[PET-OMat-S+D3(BJ) (machine-learned potential)] orthorhombic ordered Ba0.5Sr0.5TiO3 (space group Pmm2, no. 25), -0.5% biaxial strain in the (100) plane (remark: doubtful: the cells may differ in a second way, such as a distortion that only some of them made, so their differences needn't come from the stated change): volume per atom = 12.5 A^3/atom
[DFT-PBEsol] L12 HfRh3, -3.6% biaxial strain in the (001) plane (remark: without LO-TO splitting): top zone-centre optical mode = 235 1/cm
[DFT-PBEsol] trigonal CrNiSe2 (space group P-3m1, no. 164), at 5 GPa: volume per atom = 14.9 A^3/atom
[DFT-PBEsol] O3-NaVS2 (space group R-3m, no. 166) (remark: not the ground state): DOS within ~0.2 eV of E_F = 1.050 states/eV per atom, average v_F = 0.822 10⁵ m/s, maximum spin magnetic moment on a single atom = 1.828 μ_B
[DFT-r2SCAN] tetragonal Ag2Cu2Al3 (space group I4mm, no. 107), +0.5% biaxial strain in the (001) plane: unit cell dimension a = 3.192 angstrom, c lattice constant = 20.05 angstrom, calculated density = 6.889 g cm⁻³, mean distance to the closest neighbouring atom = 2.588 angstrom, minimum first-shell coordination distance d_min of Cu = 2.485 angstrom, distance from copper to the furthest atom in its first coordination sphere = 2.781 angstrom
[DFT-PBE] trigonal ordered Ge0.125Si0.875C (space group P3m1, no. 156): calculated min. direct gap = 3.244 eV
[Tersoff (force field)] GeSi4 (space group R-3m), -1.5% biaxial strain in the (0001) plane: strain energy per atom = 6.170 meV per atom, average in-plane stress (tensile positive) = -3.261 GPa
[GLLB-SC] rhombohedral ordered Mg0.5Cd0.5S (space group R-3m, no. 166), -2.4% uniaxial strain along [11-20], other dimensions held: calculated min. direct gap = 2.984 eV
[EAM (force field)] cubic CuZr (space group Pm-3m, no. 221): volume per atom = 16.7 A^3/atom
[vdW-DF-cx] wurtzite AlSb: calculated min. direct gap = 1.020 eV [measured: AlSb (zincblende, F-43m): smallest direct gap = 2.22 eV (298 K, electroreflectance)]
[PBE+D3(BJ)] rhombohedral CdSnBr6 (space group R3, no. 146): heat of formation = -0.96 eV/atom
[DFT-PBE] monoclinic ordered CeCl1.5Br1.5 (space group Pm, no. 6), -3.6% uniaxial strain along [010]: volume per atom = 29.4 A^3/atom
[DFT (LDA)] orthorhombic PbO (space group Pmn21, no. 31), +1.6% biaxial strain in the (010) plane (remark: doubtful): volume per atom = 18.0 A^3/atom [measured: unstrained PbO (P4/nmm): volume = 19.63 Å³/atom (78 K, diffraction)]
[DFT-PBEsol] AlTaO4 (space group C2/c), +2.25% biaxial strain in the (001) plane, other dimensions held: strain energy per atom = 12.05 meV per atom, average in-plane stress (tensile positive) = 8.722 GPa
[BLYP] trigonal Ca3SiSe (space group P3m1, no. 156): heat of formation = -0.93 eV/atom
[DFT-PBEsol] rhombohedral ScGaO3 (space group R3c, no. 161), -1% uniaxial strain along [0001]: calculated E_g = 3.92 eV
[rev-vdW-DF2] trigonal ScGe2SbTe5 (space group P3m1, no. 156), +1% biaxial strain in the (10-10) plane, other dimensions held: calculated min. direct gap = 0.463 eV
[DFT-PBEsol] hexagonal InNbC2 (space group P63mc, no. 186) (remark: doubtful): electron band mass = 0.59 m₀
[DFT-PBE] C15 TaV2 (space group Fd-3m, no. 227) (remark: without LO-TO splitting): top zone-centre optical mode = 358 1/cm
[PBE+D3(BJ)] trigonal ordered GaSe0.5S0.5 (space group P3m1, no. 156): orientationally averaged effective hole mass (harmonic average) = 0.294 m₀
[rev-vdW-DF2] trigonal CoNiPI (space group P3m1, no. 156): DOS within ~0.2 eV of E_F = 0.743 states/eV per atom, average v_F = 2.959 10⁵ m/s
[PET-MAD-S 1.6 (machine-learned potential)] tetragonal Al3As2Sb (space group I-4m2, no. 119): lowest zone-centre optic mode frequency (negative when imaginary) = 75.27 1/cm
[PBE+D3(BJ)] tetragonal GaBP2 (space group P-4m2, no. 115): calculated E_g = 0.32 eV
[DFT-PBE] CaZrPd6B (space group P4mm) (remark: doubtful): DOS within ~0.2 eV of E_F = 0.297 states/eV per atom
[GLLB-SC] rhombohedral Li6TeO6 (space group R-3, no. 148), +1.2% biaxial strain in the (0001) plane: electron band mass = 0.90 m₀
[DFT-HSE06] monoclinic WO2 (space group P21/c, no. 14), on the lattice of TiO2: calculated E_g = 0.00 eV
[DFT-PBE] tetragonal Al3AsSb2 (space group P-4m2, no. 115), +0.75% uniaxial strain along [001]: unit cell dimension a = 4.283 angstrom, c lattice constant = 18.30 angstrom, calculated density = 3.950 g cm⁻³, mean distance to the closest neighbouring atom = 2.609 angstrom, minimum first-shell coordination distance d_min of As = 2.544 angstrom, distance from arsenic to the furthest atom in its first coordination sphere = 2.545 angstrom
[DFT-PBE] orthorhombic CdAgPO4 (space group Cmcm, no. 63): volume per atom = 13.0 A^3/atom
[PW91] rhombohedral Li2Pd (space group R3m, no. 160): volume per atom = 15.8 A^3/atom [measured: Li2Pd (P6/mmm): volume = 14.09 Å³/atom (diffraction)]
[DFT (LDA)] CaMg2Sb2 (space group P-3m1), -1.5% biaxial strain in the (0001) plane: volume per atom = 26.5 A^3/atom [measured: unstrained CaMg2Sb2 (P-3m1): volume = 28.51 Å³/atom (diffraction)]
[DFT-PBE] tetragonal TaTiC2 (space group P4/mmm, no. 123): DOS within ~0.2 eV of E_F = 0.300 states/eV per atom, average v_F = 6.758 10⁵ m/s, Drude ħω_p (rms average over x, y and z) = 6.235 eV, intraband plasma energy for polarisation parallel to the basal plane = 6.235 eV, unscreened plasma frequency along c = 6.235 eV, product of resistivity and electron mean free path, averaged over directions = 9.360 10⁻¹⁶ Ω m²
[PBE+D3(BJ)] hexagonal MoSSe (space group P-6m2, no. 187), -2.4% biaxial strain in the (0001) plane, other dimensions held: strain energy per atom = 18.46 meV per atom, average in-plane stress (tensile positive) = -6.799 GPa